{"compound": "NbPt", "space_group": "P4/mmm", "method": "AM05", "remark": "without LO-TO splitting", "highest phonon wavenumber at q = 0 (without LO–TO splitting) [1/cm]": 194}
{"compound": "CuAu-ordered CuGaS₂", "method": "PET-OMAD-S (machine-learned potential)", "remark": "without LO-TO splitting", "highest phonon wavenumber at q = 0 (without LO–TO splitting) [1/cm]": 334, "measured": "CuGaS2 (chalcopyrite, I-42d): highest zone-centre phonon 372 cm⁻¹ (Raman spectroscopy)"}
{"compound": "CaAu₂Si₂", "space_group": "I4/mmm", "method": "HSE06", "remark": "without LO-TO splitting", "highest phonon wavenumber at q = 0 (without LO–TO splitting) [1/cm]": 457}
{"compound": "HfZrMoCu", "space_group": "F4̄3m", "system": "lattice parameters set to HfZrMoIr values", "method": "HSE06", "remark": "without LO-TO splitting", "highest phonon wavenumber at q = 0 (without LO–TO splitting) [1/cm]": 196}
{"compound": "ZnAl₂SiP₄", "space_group": "I4̄2m", "system": "lattice parameters set to ZnGa₂SiP₄ values", "method": "B3LYP+SOC", "remark": "without LO-TO splitting", "highest phonon wavenumber at q = 0 (without LO–TO splitting) [1/cm]": 464}
{"compound": "NiAsTe", "space_group": "Pmn2₁", "method": "HSE06", "remark": "without LO-TO splitting", "highest phonon wavenumber at q = 0 (without LO–TO splitting) [1/cm]": 249}
{"compound": "Sn₂TeMoS₈", "space_group": "P3m1", "method": "r²SCAN+rVV10", "remark": "without LO-TO splitting", "highest phonon wavenumber at q = 0 (without LO–TO splitting) [1/cm]": 398}
{"compound": "SrSnF₆", "space_group": "R3̄", "method": "SOGGA11", "remark": "doubtful; without LO-TO splitting", "highest phonon wavenumber at q = 0 (without LO–TO splitting) [1/cm]": 523}
{"compound": "Sr₂Cu₂MgO₂Se₂", "space_group": "I4/mmm", "method": "r²SCAN+D3(BJ)-ATM", "remark": "without LO-TO splitting", "highest phonon wavenumber at q = 0 (without LO–TO splitting) [1/cm]": 561}
{"compound": "RbSnSb", "space_group": "P3m1", "method": "PET-OMAD-S (machine-learned potential)", "remark": "without LO-TO splitting", "highest phonon wavenumber at q = 0 (without LO–TO splitting) [1/cm]": 160}
{"compound": "CdHg₂Zn₂Se₅", "space_group": "R3m", "method": "Stillinger-Weber (force field)", "remark": "without LO-TO splitting", "highest phonon wavenumber at q = 0 (without LO–TO splitting) [1/cm]": 315}
{"compound": "Ru₂NiAl₃", "space_group": "P3̄m1", "system": "at p = 7.5 GPa", "method": "HSE12s", "remark": "without LO-TO splitting", "highest phonon wavenumber at q = 0 (without LO–TO splitting) [1/cm]": 388}
{"compound": "TiMoSi2C4", "space_group": "P3m1", "method": "PET-OMat-S (machine-learned potential)", "remark": "without LO-TO splitting", "highest phonon wavenumber at q = 0 (without LO–TO splitting) [1/cm]": 759}
{"compound": "CdZn₄STe₄", "space_group": "I4̄", "method": "r2SCAN", "remark": "without LO-TO splitting", "highest phonon wavenumber at q = 0 (without LO–TO splitting) [1/cm]": 277}
{"compound": "Ni₅Al₄Si", "space_group": "P4/mmm", "method": "HSE06", "remark": "without LO-TO splitting", "highest phonon wavenumber at q = 0 (without LO–TO splitting) [1/cm]": 369}
{"compound": "CaNiF6", "space_group": "R-3", "system": "+1.5% uniaxial strain along [1-100]", "method": "r2SCAN", "remark": "without LO-TO splitting", "highest phonon wavenumber at q = 0 (without LO–TO splitting) [1/cm]": 642}
{"compound": "GaAlTe3", "space_group": "R32", "method": "PBEsol", "remark": "without LO-TO splitting", "highest phonon wavenumber at q = 0 (without LO–TO splitting) [1/cm]": 263}
{"compound": "ScAl₂N₃", "space_group": "I4̄m2", "method": "PBEsol", "remark": "without LO-TO splitting", "highest phonon wavenumber at q = 0 (without LO–TO splitting) [1/cm]": 745}
{"compound": "tetragonal YC2", "space_group": "I4/mmm", "method": "LDA", "remark": "without LO-TO splitting", "highest phonon wavenumber at q = 0 (without LO–TO splitting) [1/cm]": 1687}
{"compound": "Rb2Na2HgAs2", "space_group": "R-3m", "method": "PBEsol", "remark": "without LO-TO splitting", "highest phonon wavenumber at q = 0 (without LO–TO splitting) [1/cm]": 239}
{"compound": "Cd₄MgZnSe₅Te", "space_group": "Cm", "method": "PBEsol", "remark": "without LO-TO splitting", "highest phonon wavenumber at q = 0 (without LO–TO splitting) [1/cm]": 290}
{"compound": "RbMgBi", "space_group": "P4/nmm", "system": "(110)-plane biaxial strain: -0.75%", "method": "HSE06", "remark": "without LO-TO splitting", "highest phonon wavenumber at q = 0 (without LO–TO splitting) [1/cm]": 247}
{"compound": "Ta₈AlGaGe₂", "space_group": "P422", "system": "(001)-plane biaxial strain: +1.2%", "method": "PET-OMAD-S (machine-learned potential)", "remark": "without LO-TO splitting", "highest phonon wavenumber at q = 0 (without LO–TO splitting) [1/cm]": 417}
{"compound": "InAlGa₂Se₆", "space_group": "Cm", "method": "HSE06", "remark": "without LO-TO splitting", "highest phonon wavenumber at q = 0 (without LO–TO splitting) [1/cm]": 313}
{"compound": "LiCa2PSe", "space_group": "P4/mmm", "system": "-1.5% biaxial strain in the (001) plane", "method": "r2SCAN", "remark": "without LO-TO splitting", "highest phonon wavenumber at q = 0 (without LO–TO splitting) [1/cm]": 708}
{"compound": "Fr₂MoCuI₆", "space_group": "Fm3̄m", "system": "at p = 1.5 GPa", "method": "HSE06", "remark": "not the ground state; without LO-TO splitting", "highest phonon wavenumber at q = 0 (without LO–TO splitting) [1/cm]": 182}
{"compound": "SiGeN2O", "space_group": "P1", "system": "-0.75% biaxial strain in the (001) plane", "method": "r2SCAN", "remark": "without LO-TO splitting", "highest phonon wavenumber at q = 0 (without LO–TO splitting) [1/cm]": 967}
{"compound": "YFe2GeSi", "space_group": "I4mm", "system": "-0.75% biaxial strain in the (001) plane", "method": "PBEsol", "remark": "without LO-TO splitting", "highest phonon wavenumber at q = 0 (without LO–TO splitting) [1/cm]": 430}
{"compound": "ordered Sn₀.₁₂₅Si₀.₈₇₅", "space_group": "Pmm2", "method": "PET-OMAD-S (machine-learned potential)", "remark": "without LO-TO splitting", "highest phonon wavenumber at q = 0 (without LO–TO splitting) [1/cm]": 491}
{"compound": "MgCd₃SeTe₃", "space_group": "R3m", "system": "+2.4% [112̄0]/[0001] shear strain", "method": "HSE06", "remark": "without LO-TO splitting", "highest phonon wavenumber at q = 0 (without LO–TO splitting) [1/cm]": 257}
{"compound": "CrP", "space_group": "I4₁md", "method": "PBEsol", "remark": "without LO-TO splitting", "highest phonon wavenumber at q = 0 (without LO–TO splitting) [1/cm]": 450}
{"compound": "BaAuSn", "space_group": "P6₃/mmc", "method": "PBEsol", "remark": "without LO-TO splitting", "highest phonon wavenumber at q = 0 (without LO–TO splitting) [1/cm]": 155}